trigonal BaTiSe₃ in P3m1, trigonal, +3% shear strain between [0001] and [11-20]; GW (G₀W₀@PBEsol); calculated smallest valence-to-conduction band gap at the same k-point: 1.355 eV; vs experiment: unstrained BaTiSe3 (P31c): band gap = 0.2 eV (lowest absorption edge in polarised infrared transmission)
rhombohedral Y₂CoAgO₆ in R3̄, rhombohedral, on the lattice of Y2CoCuO6; GGA-PBEsol; magnetic moment per atom: 0.20 μB per atom
tetragonal YCr₂Si₂ in I4/mmm, tetragonal; PET-OMat-S (machine-learned potential); formation energy per atom: -0.46 eV atom⁻¹
tetragonal KAu₂P in I4̄2d, tetragonal; vdW-DF-C09; calculated energy gap: 0.96 eV
Ba3Sc2Bi4 in C2/m, -0.75% biaxial strain in the (100) plane; r²SCAN (remark: doubtful); m_h* (harmonic average over directions): 0.920 m_e
Lu2Se3 in R-3m; rev-vdW-DF2; m_e*: 0.44 m_e
Au3CuInBi in P3m1, on the lattice of Ni3CuInBi; TM; calculated energy gap: 0.00 eV
tetragonal Mg₃NbAu₄ in P4/mmm, tetragonal; PBEsol+DMFT; largest long-lived d-shell local moment in the paramagnetic state: 0.182 μB; largest unscreened (instantaneous) d-shell local moment: 1.796 μB; quasiparticle mass enhancement factor m*/m_b: 1.085
tetragonal MgPb₃S₂SeTe in I4mm, tetragonal, +0.8% uniaxial strain along [110]; CHGNet 0.3.0 (machine-learned potential); volume: 28.9 Å³/atom
orthorhombic GaB₃N₂As₂ in Pmm2, orthorhombic; HSE06+D3; calculated energy gap: 0.35 eV
triclinic C₁₀H₂CuF₁₂O₄ in P1̄, triclinic, at 1 GPa; r2SCAN+D3(BJ)-ATM; magnetic moment per atom: 0.03 μB per atom
tetragonal Sc₆In₂CN in P4/mmm, tetragonal; SevenNet-0 (machine-learned potential); volume: 18.4 Å³/atom